Computed values

Q: What does DFT (r2SCAN) give for orthorhombic HfTi2N2 in Immm, no. 71?
A: The mean atomic volume is 12.3 Å³/atom.

Q: What does DFT (r2SCAN) give for Pb5Se4Te in R3m?
A: The mean atomic volume is 33.7 Å³/atom.

Q: What does HSEsol give for orthorhombic RhCu2Al4 in Cmmm, no. 65?
A: The mean atomic volume is 14.1 Å³/atom.

Task: estimate the r2SCAN+rVV10 result for Hf2MoSe3Te3 in P3m1.
Answer: mean atomic volume 26.1 Å³/atom

Task: estimate the rVV10 result for monoclinic C3H6NSb in C2/c, no. 15 (at 1 GPa).
Answer: mean atomic volume 11.0 Å³/atom
When C3H6NSb (C2/c) at ambient pressure is measured, the volume is 12.48 Å³/atom (173 K, diffraction).

Q: What does DFT (PBEsol) give for orthorhombic W3Mo2 in Fmmm, no. 69?
A: The mean atomic volume is 15.6 Å³/atom.

Task: estimate the rev-vdW-DF2 result for Lu2CCl2 in R-3m (+1% uniaxial strain along [1-100]).
Answer: mean atomic volume 20.2 Å³/atom

Task: estimate the MEAM (force field) result for monoclinic Mn2Fe5Ni3 in P2/m, no. 10.
Answer: mean atomic volume 11.7 Å³/atom

Q: What does SevenNet-l3i5+D3(BJ) (machine-learned potential) give for trigonal Ba3Mg2Cu2Sb4 in P-3m1, no. 164?
A: The mean atomic volume is 29.7 Å³/atom.

Q: What does DFT (r2SCAN) give for Li4ZrS4 in I-42m?
A: The mean atomic volume is 22.2 Å³/atom.

Q: What does rVV10 give for skippenite (Bi2Se2Te) in R-3m, no. 166?
A: The mean atomic volume is 31.8 Å³/atom.
Experiment gives Bi2Se2Te (R-3m) a volume of 29.43 Å³/atom (diffraction).

Task: estimate the DFT (PBEsol) result for Mg2Sc2Ti in I4/mmm.
Answer: mean atomic volume 21.4 Å³/atom